Computed values

Within DFT-HSE06, LiO6RbTa2 (space group Pmm2, no. 25) is found to have a calculated smallest direct gap of 3.822 eV.

Mg5O6Zn (space group P-6m2, no. 187) ((11-20) plane strained biaxially by +2%, remaining dimensions unchanged) was studied in rigid-ion Morse (force field), where its energy relative to the unstrained cell equals 7.931 meV/atom and its mean in-plane stress, positive in tension equals 5.408 GPa.

As measured, NiSi (Pnma) has a volume of 12.15 Å³/atom (diffraction). Within BEEF-vdW, NiSi (space group P6_3/mmc, no. 194) is found to have a volume of 12.9 Å³ per atom.

Within DFT-HSE06, Cu4ZnZr (space group F-43m, no. 216) (same cell size and shape as ZrAuCu4) is found to have a calculated band gap of 0.00 eV.

Ruddlesden-Popper Sr2TiO4 (space group I4/mmm) (+1.5% biaxial strain in the (110) plane, other dimensions held) was studied in DFT-r2SCAN, where its mean distance to the nearest neighbour equals 2.140 Å, its shortest distance from Ti to its first shell of neighbours equals 1.962 Å and its longest distance from Ti to its first shell of neighbours equals 2.004 Å.

Within PET-MAD-S 1.6 (machine-learned potential), LiSrSb (space group P4/nmm) is found to have a shear modulus (Hill average) of 27.56 GPa, a Young's modulus (Hill average) of 65.62 GPa, an elastic constant C11 of 74.85 GPa, an elastic constant C12 of 15.56 GPa, an elastic constant C13 of 23.47 GPa and an elastic constant C33 of 47.47 GPa.

NiAs-type ScTe (uniaxial strain ε = +3% along [11-20]) was studied in DFT-HSE06, where its density of states within about 0.2 eV of the Fermi level equals 0.521 states/eV per atom.

Within PET-MAD-S 1.6 (machine-learned potential), GeTaTi (space group Fmmm, no. 69) is found to have a formation energy of -0.51 eV per atom.